Computed values

r2SCAN meta-GGA run on Ba3Er2O6 (C2/m) (remark: 4f moments left out) finished: total magnetic moment per atom = 0.00 μB per atom
DFT (PBE) run on silver copper sulfide (AgCuS4) (P21/c, no. 14) finished: formation energy = -0.04 eV atom⁻¹
r2SCAN+rVV10 run on lead iron selenide (PbFe2Se4) (I4/m, no. 87) finished: volume = 24.6 Å³ per atom
r2SCAN meta-GGA run on LiGe2N3 (Imm2, no. 44) finished: formation energy = -0.42 eV atom⁻¹
r2SCAN meta-GGA run on manganese sulfide (MnS2) (R-3m, no. 166) finished: formation energy = -0.77 eV atom⁻¹; vs lab value: MnS2 (hauerite, Pa-3): formation enthalpy -223.8 kJ/mol (298 K)
r2SCAN+rVV10 run on CsPbI3 (P-1) finished: formation energy with respect to competing phases = 54 meV/atom
HSE06 hybrid DFT run on rubidium potassium gallium fluoride (Rb2KGaF6) (R3, no. 146) finished: calculated VBM–CBM gap = 8.16 eV
r2SCAN linear response, mean field run on rubidium nickel palladium fluoride (Rb2NiPdF6) (P4/mmm, no. 123), transition: Néel finished: mean-field T_N from linear-response exchange constants = 718 K
r2SCAN+rVV10 run on CsICl2 (Pnnm, no. 58) finished: calculated VBM–CBM gap = 2.66 eV
r2SCAN meta-GGA run on half-Heusler HfPtPb (F-43m) finished: total magnetic moment per atom = 0.00 μB per atom
r2SCAN meta-GGA run on Ca2HfTiO6 (P21/c) finished: total magnetic moment per atom = 0.00 μB per atom
r2SCAN meta-GGA run on strontium aluminum osmium oxide (Sr2AlOsO6) (Fm-3m, no. 225) finished: density ρ = 7.04 g/cc, formation energy with respect to competing phases = -53 meV/atom, atomization energy per atom = 5.86 eV atom⁻¹
r2SCAN+U run on nickel iron oxide (NiFe2O4) (Ima2, no. 46) finished: formation energy = -1.48 eV atom⁻¹; vs lab value: NiFe2O4 (Fd-3m): formation enthalpy -1081.1 kJ/mol
r2SCAN meta-GGA run on LaTh3 (Pm-3m) finished: modulus of rigidity = 35 GPa, modulus of elasticity = 84 GPa
r2SCAN meta-GGA run on ullmannite-type IrBiTe finished: modulus of rigidity = 75 GPa, modulus of elasticity = 185 GPa
r2SCAN+rVV10 run on Fe3OHCl5 (Cm, no. 8) finished: density ρ = 3.34 g/cc, atomization energy per atom = 3.82 eV atom⁻¹
r2SCAN meta-GGA run on intermetallic Li2EuRh2 (I4/mmm, no. 139) finished: total magnetic moment per atom = 1.16 μB per atom
r2SCAN+D4 run on HgCN2 (P21/c, no. 14) finished: total magnetic moment per atom = 0.00 μB per atom
r2SCAN+rVV10 run on LuGaWO6 (P312) finished: density ρ = 8.27 g/cc, formation energy with respect to competing phases = 53 meV/atom, atomization energy per atom = 6.41 eV atom⁻¹
r2SCAN meta-GGA run on lithium magnesium manganese hydride (LiMgMnH6) (I-4m2, no. 119) finished: volume = 7.8 Å³ per atom
r2SCAN meta-GGA run on intermetallic Zr5Pt3 (P63/mcm, no. 193) finished: formation energy = -0.91 eV atom⁻¹
r2SCAN meta-GGA run on intermetallic MnAu2Zn (Fm-3m, no. 225) finished: volume = 16.0 Å³ per atom
DFT (PBE) run on Cu2Cr2B2O11 (C2/m) finished: density ρ = 2.77 g/cc, formation energy with respect to competing phases = 68 meV/atom, atomization energy per atom = 5.23 eV atom⁻¹
HSE06 hybrid DFT run on Li3TaO4 (P2/c) finished: calculated smallest direct gap = 6.15 eV; vs lab value: Li3TaO4 (alloy, Fm-3m): smallest direct gap 4.95 eV (diffuse reflectance)
DFT (PBE) run on Th2AsCl2 (R-3m) finished: total magnetic moment per atom = 0.00 μB per atom
HSE06 hybrid DFT run on cesium gold chloride (Cs4AuCl3) (Pm-3m, no. 221) finished: calculated VBM–CBM gap = 3.54 eV
r2SCAN+rVV10 run on lutetium bismuth oxide (LuBiO3) (R3c, no. 161) finished: density ρ = 9.63 g/cc, formation energy with respect to competing phases = 41 meV/atom, atomization energy per atom = 5.73 eV atom⁻¹
GW (G0W0@r2SCAN) run on cesium scandium bromide (Cs2ScBr5) (P4/mmm, no. 123) finished: calculated VBM–CBM gap = 5.62 eV
r2SCAN meta-GGA run on magnesium iron arsenide (MgFe5As3) (P4/nmm, no. 129) finished: formation energy = -0.14 eV atom⁻¹
r2SCAN meta-GGA run on WRe2C (P-6m2) finished: formation energy = 0.12 eV atom⁻¹
r2SCAN meta-GGA run on intermetallic Ni2OsIr3 (P4/mmm, no. 123), non-spin-polarized finished: formation energy = 0.04 eV atom⁻¹
HSE06 hybrid DFT run on RbBSe3 (P21/c) finished: calculated VBM–CBM gap = 2.50 eV